{"formula": "W3ReS2Se6", "sg": "Pm", "xc": "r2SCAN+rVV10", "lattice constant a [angstrom]": 5.662, "unit cell dimension b [angstrom]": 3.237, "unit cell dimension c [angstrom]": 13.04}
{"formula": "AgCs₅Br₄", "sg": "No. 139", "xc": "hybrid DFT (HSE06)", "lattice constant a [angstrom]": 5.250, "unit cell dimension c [angstrom]": 37.18}
{"formula": "Al₃WHf₂", "sg": "No. 166", "xc": "DFT (r2SCAN)", "lattice constant a [angstrom]": 5.258, "unit cell dimension c [angstrom]": 13.10}
{"formula": "KFeO2", "sg": "I-42d", "case": "Ag substituting for K, 1 in 8", "xc": "hybrid DFT (HSE06)", "lattice constant a [angstrom]": 5.544, "unit cell dimension c [angstrom]": 8.142, "average of the 4 shortest interatomic distances from the doping site [angstrom]": 2.556, "ΔV/V (per-atom volumes) [%]": -1.797}
{"formula": "NiBa₂Te₄O₁₀Cl₂", "sg": "No. 2", "case": "N atom occupying an O lattice site (N(O)) (site 5 of 5), substituted fraction x = 1/20", "xc": "DFT (r2SCAN)", "lattice constant a [angstrom]": 5.445, "unit cell dimension b [angstrom]": 7.829, "unit cell dimension c [angstrom]": 9.075, "average of the 2 shortest interatomic distances from the doping site [angstrom]": 1.951, "ΔV/V (per-atom volumes) [%]": 0.147}
{"formula": "Al₄AuPt₃Y₂", "sg": "No. 115", "xc": "DFT (r2SCAN)", "lattice constant a [angstrom]": 4.230, "unit cell dimension c [angstrom]": 10.40}
{"formula": "Ru₂Cr", "sg": "No. 12", "xc": "DFT (r2SCAN)", "lattice constant a [angstrom]": 9.597, "unit cell dimension b [angstrom]": 2.668, "unit cell dimension c [angstrom]": 6.245, "calculated density [g cm⁻³]": 10.91, "mean nearest-neighbour distance [angstrom]": 2.554, "lattice angle β of the conventional cell [deg]": 104.6}
{"formula": "IrCoAl2", "sg": "P4/mmm", "xc": "DFT (r2SCAN)", "lattice constant a [angstrom]": 2.934, "unit cell dimension c [angstrom]": 11.56, "calculated density [g cm⁻³]": 10.19, "mean nearest-neighbour distance [angstrom]": 2.511, "minimum atomic pair distance r_min [angstrom]": 2.470}
{"formula": "γ-GaSe", "case": "Ir atom occupying a Se lattice site (Ir(Se)) (site 1 of 2), substituted fraction x = 1/14", "xc": "r2SCAN+rVV10", "lattice constant a [angstrom]": 3.778, "unit cell dimension c [angstrom]": 22.37, "average of the 3 shortest interatomic distances from the doping site [angstrom]": 2.388, "ΔV/V (per-atom volumes) [%]": -6.005}
{"formula": "zircon VTbO₄", "xc": "DFT-PBEsol", "lattice constant a [angstrom]": 7.139, "unit cell dimension c [angstrom]": 6.252, "calculated density [g cm⁻³]": 5.708, "mean nearest-neighbour distance [angstrom]": 1.808, "minimum atomic pair distance r_min [angstrom]": 1.709, "lab value": "a = 7.166, c = 6.317 Å (zircon, powder x-ray diffraction)"}
{"formula": "AgAlTe2", "sg": "I-42d", "case": "Ni substituting for Ag, 1 in 8", "xc": "DFT (r2SCAN)", "lattice constant a [angstrom]": 6.344, "unit cell dimension c [angstrom]": 12.02, "average of the 4 shortest interatomic distances from the doping site [angstrom]": 2.601, "ΔV/V (per-atom volumes) [%]": -1.630}
{"formula": "ZrSn3S4Se4", "sg": "C2/m", "xc": "DFT (r2SCAN)", "lattice constant a [angstrom]": 13.08, "unit cell dimension b [angstrom]": 7.508, "unit cell dimension c [angstrom]": 7.693}
{"formula": "La₆SiGe₂Se₃", "sg": "No. 2", "xc": "DFT (r2SCAN)", "lattice constant a [angstrom]": 4.394, "unit cell dimension b [angstrom]": 8.812, "unit cell dimension c [angstrom]": 9.844}
{"formula": "Fe2Pd8Pt", "sg": "C2/m", "xc": "DFT (r2SCAN)", "lattice constant a [angstrom]": 13.85, "unit cell dimension b [angstrom]": 3.920, "unit cell dimension c [angstrom]": 6.213, "calculated density [g cm⁻³]": 11.95, "mean nearest-neighbour distance [angstrom]": 2.639, "lattice angle β of the conventional cell [deg]": 107.3}
{"formula": "FeNb₃", "sg": "No. 123", "xc": "DFT-PBEsol", "lattice constant a [angstrom]": 4.432, "unit cell dimension c [angstrom]": 3.164, "calculated density [g cm⁻³]": 8.938, "mean nearest-neighbour distance [angstrom]": 2.723, "mean Nb–neighbor distance (8 nearest neighbors) [angstrom]": 2.723}
{"formula": "MoN", "sg": "No. 194", "xc": "DFT (r2SCAN)", "lattice constant a [angstrom]": 2.845, "unit cell dimension c [angstrom]": 11.40}